Simulation summary

Compound & Symmetry & Case & Functional & Remark & Result & observed \\
\hline
monoclinic W$_{3}$MoS$_{2}$Se$_{6}$ & Pm, monoclinic & under uniaxial strain of +4.5% in the [010] direction & PBE+D3(BJ) & - & volume 19.7 Å³/atom & - \\
Zn4Te2SSe & C2 & Amm2 order & AM05 & - & volume 24.5 Å³/atom & - \\
hcp Li & P63/mmc & - & PBE+D3 & without LO-TO splitting & top optical phonon 345 cm-1 & - \\
Be2Zn2STe3 & Cm & - & PBEsol & - & density 5.182 g/cm³; mean distance to the nearest neighbour 2.330 Å; lattice constant a 13.11 Å; lattice constant b 4.012 Å; lattice constant c 6.965 Å; β of the conventional cell 99.55 ° & - \\
MoRe & Pm-3m & at 16 GPa & revPBE+SOC & - & density of states within about 0.2 eV of the Fermi level 0.904 states/eV per atom; mean Fermi velocity 6.316 10⁵ m/s & - \\
CdSnO3 & C2/m & - & SevenNet-l3i5 (machine-learned potential) & - & lowest optical phonon at the zone centre (negative if imaginary) 64.59 cm⁻¹ & - \\
Gd3CeO4 & Amm2 & at 10 GPa & HSEsol & - & net moment 3.24 μB/atom & - \\
Bi$_{2}$Te$_{2}$S & - & sheet, uniaxial strain ε$_{xx}$ = +3.6%, x ∥ shortest lattice vector & r2SCAN & - & hole mass (harmonic mean over directions) 0.267 m_e; energy relative to the unstrained cell 7.845 meV/atom; uniaxial stress, positive in tension 2.188 N/m & - \\
orthorhombic CsGdGeSe$_{4}$ & P2$_{1}$2$_{1}$2$_{1}$, orthorhombic & - & PBE+U & - & largest spin moment on one atom 6.880 μB & - \\
cubic Cs$_{2}$CuAsCl$_{6}$ & Fm$\bar{3}$m, cubic & - & PW91 & - & theoretical band gap 0.54 eV & - \\
hexagonal ordered Mo$_{0.5}$W$_{0.5}$S$_{2}$ & P$\bar{6}$m2, hexagonal & (0001) biaxial strain, ε = +2% & LDA & without LO-TO splitting & top optical phonon 464 cm-1 & - \\
rhombohedral LaBiAl$_{2}$O$_{6}$ & R32, rhombohedral & (0001) biaxial strain, ε = -3% & CHGNet 0.3.0+D3(BJ) (machine-learned potential) & - & energy relative to the unstrained cell 18.75 meV/atom; mean in-plane stress, positive in tension -10.18 GPa & - \\
rhombohedral MgNi$_{3}$O$_{4}$ & R$\bar{3}$m, rhombohedral & - & PBEsol & - & elastic constant C44 113.5 GPa; largest spin moment on one atom 1.251 μB; Poisson's ratio (Hill average) 0.301; longitudinal speed of sound in a polycrystal 7.347 km/s; transverse speed of sound in a polycrystal 3.922 km/s; elastic Debye temperature 630.9 K & - \\
cubic Pt$_{3}$Sn & Pm$\bar{3}$m, cubic & lattice parameters set to Ti$_{3}$Sn values & PBE & - & bulk modulus 128 GPa & - \\
orthorhombic CoMo$_{3}$ & Immm, orthorhombic & - & PBEsol & not the ground state & volume 14.2 Å³/atom & - \\
Ba2TiSnO6 & Fm-3m & at 6 GPa & PBEsol & - & lattice constant a 8.013 Å; density 6.934 g/cm³; mean distance to the nearest neighbour 2.141 Å; shortest distance from Ti to its first shell of neighbours 1.956 Å; longest distance from Ti to its first shell of neighbours 1.956 Å; change in volume -3.284 % & - \\
trigonal Cu$_{2}$ScAlO$_{4}$ & P$\bar{3}$m1, trigonal & - & GW (G0W0@PBE) & - & theoretical band gap 2.99 eV & - \\
hexagonal Mn$_{6}$IrPd & P$\bar{6}$m2, hexagonal & - & MACE-MPA-0 (machine-learned potential) & - & bulk modulus 56 GPa & - \\
HfTiO4 & I41/a & - & HSEsol & - & theoretical smallest direct gap 5.056 eV & - \\
B1 GaN & - & - & PBE & without LO-TO splitting & top optical phonon 183 cm-1 & GaN (F-43m): highest zone-centre phonon = 552 cm⁻¹ \\
Ag & Fm-3m & - & GFN1-xTB (tight binding) & - & volume 18.9 Å³/atom & volume = 16.87 Å³/atom (diffraction) \\
monoclinic Tm$_{2}$CoGe$_{2}$ & C2/m, monoclinic & - & PBE & - & volume 19.1 Å³/atom & - \\
ordered InSe$_{0.5}$S$_{0.5}$ & - & sheet, +1.2% in-plane biaxial strain & HSE06 & doubtful & ionization energy 6.73 eV & - \\
3C-SiC & F-43m & +3% biaxial strain in the (110) plane & PBEsol & - & energy relative to the unstrained cell 30.87 meV/atom; mean in-plane stress, positive in tension 15.23 GPa & - \\